First-principles data

[DD-r2SCANH] Ga2SeS2 [Imm2]: calculated band gap = 2.1 eV
[HSE06 hybrid DFT] Mo2Al3 [P4/m]: calculated band gap = 0.0 eV
[HSE06 hybrid DFT] TiZrC2 [R-3m]: calculated band gap = 0.0 eV
[DFT (PBEsol)] ZrTaNb [#156]: calculated band gap = 0.0 eV
[DFT (PBEsol)] W3VSi2C6 [#156], under 2.5 GPa: calculated band gap = 0.0 eV
[HSE06 hybrid DFT] HfTiNi6 [#187]: calculated band gap = 0.0 eV
[evGW0@r2SCAN] TaRuAs [F-43m], +1.5% biaxial strain in the (111) plane: calculated band gap = 0.7 eV
[r2SCAN meta-GGA] GaAl5P6 [#115], under 1 GPa: calculated band gap = 1.9 eV
[HSE06 hybrid DFT] cadmium germanium phosphide (CdGeP2) [#115]: calculated band gap = 0.5 eV [measured: CdGeP2 (I-42d): band gap = 1.8 eV (0 K)]
[AM05] MgLa2YN [#123], constrained to the MgLa2InN lattice: calculated band gap = 0.0 eV
[PBEsol+D3(BJ)] Mg2SnSiAs4 [I-4], on the lattice of Cd2SnSiAs4: calculated band gap = 1.1 eV
[r2SCAN+D3(BJ)] SrMgC2O6 [#148]: calculated band gap = 5.7 eV
[r2SCAN meta-GGA] MgHgO2 [#166], under 16 GPa: calculated band gap = 1.9 eV
[HSE06 hybrid DFT] chalcopyrite silver aluminum telluride: calculated band gap = 2.1 eV [measured: band gap = 2.35 eV]
[WC] Mg5OSe4 [#71]: calculated band gap = 1.3 eV
[r2SCAN meta-GGA] NbCrC2 [P4/mmm]: calculated band gap = 0.0 eV